Computed values

1. MnP-type PtGe (Pnma), (110) surface, 6.2 Å film: r2SCAN+SOC (remark: doubtful: it includes the strain energy of another functional's geometry) surface energy 1.28 J/m2
2. ScVSb (Pnma): r2SCAN density of states within about 0.4 eV of the Fermi level 0.609 states/eV per atom
3. HfZrS2Te2, niobium replacing hafnium in a sheet, substitution level 1/6: PBEsol substitution energy 1.43 eV
4. Al2SeSCl2 (Pm, monoclinic): HSE06+D3 calculated band gap 4.71 eV
5. YAgSeTe (Cmm2), neutral Se vacancy, 32-atom cell: HSE06 calculated widest gap near the Fermi level 1.526 eV, calculated gap between filled and empty levels 1.526 eV
6. Sr2Mg2Sb3 (P-1), neutral Sr vacancy (11-fold site), 28-atom cell: r2SCAN calculated widest gap near the Fermi level 0.600 eV, calculated gap between filled and empty levels 0.000 eV
7. Cd8S7Se (Pmm2, orthorhombic), zinc replacing cadmium (site 2 of 6), substitution level 1/16: HSE06 calculated widest gap near the Fermi level 1.970 eV, calculated gap between filled and empty levels 1.970 eV
8. VO2(R), titanium replacing vanadium, substitution level 1/8: r2SCAN+rVV10 substitution energy -1.89 eV
9. NaAg3S2 (Fd-3m, cubic), neutral silver-site vacancy, pure-element reservoirs, 24-atom supercell: PET-MAD-S 1.6+D3(BJ) (machine-learned potential) formation energy 0.63 eV
10. TiNbFe4 (F-43m, cubic), copper replacing iron, substitution level 1/16: r2SCAN (remark: doubtful) density of states within about 0.4 eV of the Fermi level 0.913 states/eV per atom, spin polarisation near the Fermi level -4.14 %, net spin moment of the cell 25.46 μB, largest spin moment on one atom 2.432 μB
11. NiCu (Pnma), (100) surface, 7.0 Å film: HSEsol calculated band gap 0.00 eV
12. Bi4Sb2SeTe8 (Cm, monoclinic): BEEF-vdW hole mass (harmonic mean over directions) 0.236 m_e
13. B5P2AsSb2 (Imm2, orthorhombic): HISS calculated band gap 1.44 eV
14. Sc2Cu2Hf2AsS7 (P2_1/m, monoclinic), middle pair: MS0 (remark: doubtful: it includes the strain energy of another functional's geometry) interaction energy of the pair (negative for attraction) -0.219 eV
15. (1 0 0)-oriented SrSnS2 surface (Pmn2_1, orthorhombic), 8.3 Å slab: HSE06 ionization energy 4.79 eV
16. MgAg3Zn3, slab cut parallel to the (0001) plane, thickness t ≈ 9 Å (ordered-cell indices): HSE06 calculated band gap 0.00 eV
17. RuCoNi2 (R-3m, rhombohedral): PET-OMat-S (machine-learned potential) shear modulus (Hill average) 103.7 GPa, Young's modulus (Hill average) 268.0 GPa, elastic constant C11 387.8 GPa, elastic constant C12 159.0 GPa, elastic constant C13 116.0 GPa, elastic constant C33 382.4 GPa
18. La2WO6 (P2_1/c, monoclinic), chlorine replacing oxygen (site 2 of 3), 4.17% Cl doping: HSE06 (remark: doubtful: differences from other cells or methods may come from unequal k-meshes, smearings or other settings) largest spin moment on one atom 0.452 μB
19. BaCu2Si (P63/mmc), (10-10) surface, 3.6 Å film: optB88-vdW (remark: doubtful: it includes the strain energy of another functional's geometry) surface energy 1.10 J/m2
20. CsGdS2 (R-3m), neutral Gd vacancy, 28-atom cell, from the pure elements: PET-OMat-S (machine-learned potential) formation energy 9.25 eV
21. WMo3S2Te6 (Pm, monoclinic), bismuth replacing molybdenum (site 3 of 3), substitution level 1/6: rVV10 density of states within about 0.4 eV of the Fermi level 0.402 states/eV per atom
22. BeAg2SnTeS3 (P1, triclinic): PBEsol hole mass (harmonic mean over directions) 0.222 m_e, energy of mixing from BeAg2SnS4 and BeAg2SnTe4 in the I-4 structure 20.58 meV/atom
23. CdI2-type TiTe2, bismuth replacing tellurium, substitution level 1/18: vdW-DF-cx (remark: doubtful: it includes the strain energy of another functional's geometry) substitution energy 1.22 eV
24. (1 1 0)-oriented CoCrP2 surface (Pmc2_1, orthorhombic), 8.2 Å slab: v2-sregTM work function 5.23 eV
25. TaRh3 (R-3m, rhombohedral): HSE06 volume 14.2 Å³/atom; vs experiment: TaRh3 (Pm-3m): volume 14.38 Å³/atom (diffraction)
26. (0 0 1)-oriented ScTiSi surface (P4/nmm, tetragonal), 7.2 Å slab: r2SCAN density of states within about 0.2 eV of the Fermi level 0.708 states/eV per atom
27. Zr5CuSb3 (P6_3/mcm, hexagonal), iron replacing copper, substitution level 1/4: r2SCAN lattice constant a 8.611 Å, lattice constant c 5.832 Å, mean distance from the doped site to its 8 nearest neighbours 2.634 Å, change in volume per atom 0.152 %
28. (0 1 0)-oriented FeBi2HfO6 surface (P2_1/c, monoclinic), 9.0 Å slab: HSE06 net magnetic moment 0.40 μB/atom
29. Ge2PtS2Te2 (C2/m), sheet, 3 layers: vdW-DF-cx ionization energy 5.63 eV
30. Hf4Co7Ge6 (Im-3m), Fe substituting for Ge, 1 in 12: r2SCAN (remark: doubtful) density of states within about 0.4 eV of the Fermi level 0.332 states/eV per atom, spin polarisation near the Fermi level 6.08 %, net spin moment of the cell 4.007 μB, largest spin moment on one atom 2.933 μB
31. VW4Si3 (I4/mcm), (101) surface, 10.7 Å film: r2SCAN work function 4.51 eV
32. (1 0 0)-oriented Ni2CuIn surface (I-4m2, tetragonal), 9.3 Å slab: r2SCAN density of states within about 0.2 eV of the Fermi level 0.714 states/eV per atom